First-principles data

PbF2 (P41212)
functional: DFT-PBEsol
mean atomic volume: 17.7 Å³ per atom
experimental value: PbF2 (Fm-3m): volume 17.46 Å³/atom (diffraction)

B$_{2}$NP (P$\bar{6}$m2, no. 187)
functional: r2SCAN+D3(BJ)
mean atomic volume: 13.3 Å³ per atom

LuMn6Sn4Ge2 (P6/mmm)
functional: DFT-PBE
mean atomic volume: 16.4 Å³ per atom

SnGeSi$_{2}$O$_{8}$ (Pm, no. 6), -1% (010) biaxial strain
functional: SevenNet-0 (machine-learned potential)
mean atomic volume: 9.4 Å³ per atom

GeTiO$_{4}$ (Cmmm, no. 65)
functional: DFT-PBEsol
mean atomic volume: 9.9 Å³ per atom

AgPbF6 (P-1)
functional: WC
remark: doubtful: it relaxed to a cell whose proportions differ from the given one's by over 8%
mean atomic volume: 14.6 Å³ per atom

W$_{4}$S$_{7}$Te (Cm, no. 8), +0.8% uniaxial strain parallel to [100]
functional: GFN1-xTB (tight binding)
mean atomic volume: 17.5 Å³ per atom

CsLiMoO$_{4}$ (cesium lithium molybdate) (F$\bar{4}$3m, no. 216)
functional: AM05
mean atomic volume: 21.4 Å³ per atom

epsilon-iron monosilicide (P2$_{1}$3, no. 198)
functional: DFT (LDA)
mean atomic volume: 10.4 Å³ per atom

spinel Sc$_{2}$MnS$_{4}$
functional: DFT-PBE
mean atomic volume: 21.3 Å³ per atom
experimental value: volume 21.30 Å³/atom (diffraction)

BAs (P63/mmc)
functional: DFT (LDA)
mean atomic volume: 17.6 Å³ per atom
experimental value: BAs (F-43m): volume 13.63 Å³/atom (diffraction)

CsLuS$_{2}$ (R$\bar{3}$m, no. 166)
functional: DFT-PBEsol
mean atomic volume: 26.8 Å³ per atom